[HSE06+D3(BJ)] mercury(II) sulfide (HgS) [Pmn2₁]: computed widest DOS gap near the Fermi level E_F = 1.238 eV, computed HOMO-LUMO gap = 1.238 eV [expt.: HgS (α, P3121): band gap = 2.03 eV (direct)]
[hybrid DFT (HSE06)] ZnCdMg₆O₈ [C2/m], N_O (site 3 of 4), 12.5% N (remark: doubtful: the cell isn't fully relaxed): computed widest DOS gap near the Fermi level E_F = 2.608 eV, computed HOMO-LUMO gap = 0.000 eV, cell spin magnetic moment = 0.500 μ_B, largest atomic spin magnetic moment = 0.311 μ_B
[hybrid DFT (HSE06)] KPO2H2 [C2/c], neutral H vacancy, 24-atom cell: computed widest DOS gap near the Fermi level E_F = 2.849 eV, computed HOMO-LUMO gap = 2.849 eV, cell spin magnetic moment = 1 μ_B
[r2SCAN+rVV10] SrGa2Se2Te2 [Cccm]: computed widest DOS gap near the Fermi level E_F = 1.338 eV, computed HOMO-LUMO gap = 1.338 eV
[MS1] HgCdSSe [Pmn2₁]: computed widest DOS gap near the Fermi level E_F = 0.276 eV, computed HOMO-LUMO gap = 0.276 eV
[DFT (r2SCAN)] Ga2Te5 [I4/m]: computed widest DOS gap near the Fermi level E_F = 1.284 eV, computed HOMO-LUMO gap = 1.284 eV [expt.: Ga2Te5 (I4/m): smallest direct gap = 1.36 eV (film, optical absorption corrected for scattering)]
[SCAN+rVV10] chalcopyrite CuAlSe2 [I-42d], In substituting for Cu, 1 in 10: computed widest DOS gap near the Fermi level E_F = 0.810 eV, computed HOMO-LUMO gap = 0.810 eV [expt.: undoped CuAlSe2 (chalcopyrite, I-42d): band gap = 2.7 eV (direct)]
[HSE06+D3(BJ)] Pt₂Sn₂S₅Se₃ [Pm]: computed widest DOS gap near the Fermi level E_F = 1.124 eV, computed HOMO-LUMO gap = 1.124 eV
[DD-r2SCANH] Cs2Ni3S4 [P63/mmc]: computed widest DOS gap near the Fermi level E_F = 2.632 eV, computed HOMO-LUMO gap = 2.632 eV
[hybrid DFT (HSE06)] manganese(II) fluorosulfate (MnS₂O₆F₂) [P3̄], v_O⁰, 33-atom cell: computed widest DOS gap near the Fermi level E_F = 5.952 eV, computed HOMO-LUMO gap = 5.952 eV, cell spin magnetic moment = 15 μ_B, largest atomic spin magnetic moment = 4.631 μ_B
[hybrid DFT (HSE06)] MgMoN2 [P63/mmc], Hf substituting for Mo, 12.5% Hf: computed widest DOS gap near the Fermi level E_F = 0.357 eV, computed HOMO-LUMO gap = 0.000 eV
[HSE06+D3(BJ)] CoN2O2I [Pnma], neutral O vacancy (site 1 of 2), 48-atom cell: computed widest DOS gap near the Fermi level E_F = 2.036 eV, computed HOMO-LUMO gap = 2.036 eV
[r2SCAN+D3(BJ)] beta-ThNa₂F₆: computed widest DOS gap near the Fermi level E_F = 7.358 eV, computed HOMO-LUMO gap = 7.358 eV
[PBEsol+D3] HgCu₂SiS₄ [Pmn2₁], Au_Hg, 1 in 4: computed widest DOS gap near the Fermi level E_F = 0.986 eV, computed HOMO-LUMO gap = 0.000 eV
[DD-r2SCANH] K₂BC₃N₃ [Fdd2], Se_N (4-fold site), 1 in 12: computed widest DOS gap near the Fermi level E_F = 4.082 eV, computed HOMO-LUMO gap = 4.082 eV, cell spin magnetic moment = 1 μ_B, largest atomic spin magnetic moment = 0.439 μ_B
[mTASK] EuHBr [P4/nmm], Na substituting for Eu, 25% Na: computed widest DOS gap near the Fermi level E_F = 3.101 eV, computed HOMO-LUMO gap = 0.000 eV
[hybrid DFT (HSE06)] Al₄In₄P₅Sb₃ [Pm], Ge_P (site 4 of 5), 1 in 10: computed widest DOS gap near the Fermi level E_F = 0.592 eV, computed HOMO-LUMO gap = 0.000 eV
[HSE06+D3(BJ)] zirconium trisulphide (ZrS₃) [P2₁/m]: computed widest DOS gap near the Fermi level E_F = 1.881 eV, computed HOMO-LUMO gap = 1.881 eV [expt.: optical gap = 2.08 eV (ZrSe3 type, single crystal, indirect exciton gap, E perpendicular to b, optical absorption)]
[hybrid DFT (HSE06)] ordered In₀.₅Ga₀.₅As [P4̄m2], Ga_In⁰, 32-atom cell: computed widest DOS gap near the Fermi level E_F = 0.647 eV, computed HOMO-LUMO gap = 0.647 eV [expt.: In0.5Ga0.5As (alloy): band gap = 0.8 eV (polycrystal, 100 K, direct, n = 5e16 to 2.5e18 cm-3, photoconductivity)]
[hybrid DFT (HSE06)] VTa₂O₆ [P3̄1m], Hᵢ⁰, 27-atom cell: computed widest DOS gap near the Fermi level E_F = 1.534 eV, computed HOMO-LUMO gap = 1.534 eV, cell spin magnetic moment = 8 μ_B, largest atomic spin magnetic moment = 2.647 μ_B
[DFT (LDA)] Zn₃Sc₂O₆ [R3m], Cd_Zn (site 1 of 3), 1 in 9: computed widest DOS gap near the Fermi level E_F = 1.862 eV, computed HOMO-LUMO gap = 1.862 eV
[hybrid DFT (HSE06)] Al₇NAs₆ [R3], Mg_Al (site 1 of 3), 1 in 21: computed widest DOS gap near the Fermi level E_F = 1.855 eV, computed HOMO-LUMO gap = 0.000 eV, largest atomic spin magnetic moment = 0.065 μ_B
[DD-RSH-CAM] ZrSSe [P63mc]: computed widest DOS gap near the Fermi level E_F = 1.472 eV, computed HOMO-LUMO gap = 1.472 eV [expt.: ZrSSe (P-3m1): band gap = 1.46 eV (single crystal, n-type, approximate)]
[hybrid DFT (HSE06)] Mg2GeO4 [Fd-3m], Bi substituting for Ge, 1 in 8: computed widest DOS gap near the Fermi level E_F = 1.919 eV, computed HOMO-LUMO gap = 1.415 eV, cell spin magnetic moment = 1 μ_B, largest atomic spin magnetic moment = 0.174 μ_B [expt.: Mg2GeO4 (spinel, Fd-3m): optical gap = 5.1 eV (film, spectroscopic ellipsometry)]
[hybrid DFT (HSE06)] wurtzite magnesium telluride: computed widest DOS gap near the Fermi level E_F = 3.338 eV, computed HOMO-LUMO gap = 3.338 eV [expt.: band gap = 3.49 eV (β, wurtzite, direct)]
[r2SCANh] SnHfS₂Se₂ [C2], S_Sn⁰, 24-atom cell: computed widest DOS gap near the Fermi level E_F = 0.683 eV, computed HOMO-LUMO gap = 0.683 eV
[DFT (LDA)] 21R-SiC [R3m]: computed widest DOS gap near the Fermi level E_F = 1.884 eV, computed HOMO-LUMO gap = 1.884 eV [expt.: band gap = 2.86 eV (21R, 4.2 K, indirect, exciton gap (exciton binding energy not added))]
[DFT-PBEsol] LiNbO3-type ZnSnO3 [R3c], Co substituting for Sn, 1 in 8 (remark: doubtful): computed widest DOS gap near the Fermi level E_F = 0.894 eV [expt.: undoped ZnSnO3 (R3c): band gap = 3.4 eV]
[hybrid DFT (HSE06)] Ba3SiO5 [I4/mcm], Re substituting for Si, 1 in 4: computed widest DOS gap near the Fermi level E_F = 1.902 eV, computed HOMO-LUMO gap = 1.902 eV, cell spin magnetic moment = 1 μ_B, largest atomic spin magnetic moment = 0.733 μ_B
[HISS] NbRhCuIn [F-43m]: computed widest DOS gap near the Fermi level E_F = 0.301 eV, computed HOMO-LUMO gap = 0.301 eV
[hybrid DFT (HSE06)] ordered AlP₀.₅As₀.₅ [R3], C_P (site 1 of 2), 1 in 8: computed widest DOS gap near the Fermi level E_F = 1.242 eV, computed HOMO-LUMO gap = 0.000 eV
[RS-DDH] chalcopyrite AgAlS2 [I-42d], Pt substituting for Al, 1 in 10 (remark: doubtful): computed widest DOS gap near the Fermi level E_F = 1.386 eV [expt.: undoped AgAlS2 (I-42d): band gap = 3.13 eV (single crystal, room-temperature gap)]